Simulation summary

CdHgZn2Te4 (Pm) was studied in GGA-PBEsol, where its mean electron effective mass equals 0.04 m_e.
Within HSE06+D3, CdI2-type nickel dioxide (uniaxially strained by +3% along [0001], zero transverse strain) is found to have a mean electron effective mass of 0.89 m_e.
Within vdW-DF2, AlSiO3 (P-31m) (+1.5% biaxial strain in the (0001) plane) is found to have a mean electron effective mass of 0.46 m_e.
Al7As4Sb3 (R3, No. 146) (+1.6% [0001] uniaxial strain) was studied in LDA, where its mean electron effective mass equals 0.35 m_e.
Zn4CoY (F-43m, No. 216) (under an applied pressure of 7.5 GPa) was studied in rSCAN, where its mean electron effective mass equals 0.73 m_e.
Within SCAN, SrMg3PbN4 (P1) (P1 order with 46% unlike pairs) is found to have a mean electron effective mass of 0.17 m_e.
Within r²SCAN, Zn2Sn2GeO8 (C2/m) is found to have a mean electron effective mass of 0.28 m_e.
MgLi2SiS4 (Aem2) was studied in r²SCAN (remark: doubtful: the gap is so narrow that the bands may be inverted), where its mean electron effective mass equals 0.46 m_e.
Within r2SCAN+D3(BJ), La2CCl2 (P-3m1, No. 164) (in the Gd2CCl2 lattice) is found to have a mean electron effective mass of 0.43 m_e.
RbCN (R3m, No. 160) was studied in r²SCAN, where its mean electron effective mass equals 0.85 m_e.
GaInS3 (Cmc21, No. 36) (-2.4% biaxial strain parallel to (010)) was studied in r2SCAN+rVV10, where its mean electron effective mass equals 0.26 m_e.
Within r²SCAN, Zr3HfPb4S12 (Pm, No. 6) is found to have a mean electron effective mass of 0.86 m_e.
Within GGA-PBEsol, WO3 (P-421m) (+0.5% biaxial strain in the (110) plane) (remark: doubtful) is found to have a mean electron effective mass of 0.32 m_e. In the lab, unstrained WO3 (P21/c) shows an electron mass of 0.9 m_e (298 K, approximate value).
ICl3 (P-1) was studied in mTASK (remark: doubtful), where its mean electron effective mass equals 1.08 m_e.
Within HSE, Cd2SrN2 (P-3m1, No. 164) is found to have a mean electron effective mass of 0.08 m_e.
BiYLa2O4Te2 (Amm2, No. 38) (-1% [010] uniaxial strain) was studied in GGA-PBEsol (remark: doubtful: the result may have an error that comes from the set-up or the analysis), where its mean electron effective mass equals 1.19 m_e.
Within mBJ, Y3Al3Ta2O14 (C2) is found to have a mean electron effective mass of 2.06 m_e.
Ga2BN3 (Imm2, No. 44) (under an applied pressure of 10 GPa) was studied in HSE, where its mean electron effective mass equals 0.38 m_e.
Within GLLB-SC, Na3Ba3P2Bi (P-62m) (at 3 GPa) is found to have a mean electron effective mass of 0.33 m_e.
Within GGA-PBEsol, Ag4PbCaGe2S8 (P222, No. 16) (remark: doubtful: the gap is so narrow that the bands may be inverted) is found to have a mean electron effective mass of 0.33 m_e.
Within r²SCAN, LuScCu2O2Se2 (P4mm) (-1.5% uniaxial strain along [110]) is found to have a mean electron effective mass of 1.36 m_e.
Within r2SCAN+SOC, BiTaLi6O8 (Fmm2, No. 42) (uniaxially strained by -3% along [010], zero transverse strain) is found to have a mean electron effective mass of 1.14 m_e.
Within r²SCAN, Al3Ga2InP6 (P3m1, No. 156) (remark: doubtful) is found to have a mean electron effective mass of 0.35 m_e.
Cs3KI4 (Cmmm, No. 65) was studied in LDA, where its mean electron effective mass equals 0.30 m_e.
Within r2SCAN+D3(BJ), carbon dioxide-III (under an applied pressure of 2 GPa) is found to have a mean electron effective mass of 0.74 m_e.
Sc3LaO6 (Imm2, No. 44) (+1% biaxial strain parallel to (010)) was studied in mBJ (remark: doubtful), where its mean electron effective mass equals 7.00 m_e.
AsN9 (R-3, No. 148) was studied in r2SCAN+D3(BJ), where its mean electron effective mass equals 6.32 m_e.
Within r²SCAN, In4Hf2PbO12 (P1) is found to have a mean electron effective mass of 0.32 m_e.
Ca2SOCl2 (C2, No. 5) was studied in PBEsol+D3, where its mean electron effective mass equals 0.76 m_e.
Within r²SCAN, TaAlPb2O6 (Fm-3m, No. 225) is found to have a mean electron effective mass of 0.28 m_e.
Ti2YLiO6 (R3, No. 146) (+1% [11-20] uniaxial strain) was studied in GLLB-SC (remark: doubtful), where its mean electron effective mass equals 2.08 m_e.
CuInS2 (R-3m, No. 166) was studied in GGA-PBEsol (remark: doubtful), where its mean electron effective mass equals 0.21 m_e. As measured, CuInS2 (I-42d) has an electron mass of 0.16 m_e.